Computed values

Within BLYP, pyrochlore ytterbium titanate is found to have a cell volume per atom of 12.1 Å³ per atom. As measured, it has a volume of 11.68 Å³/atom (diffraction).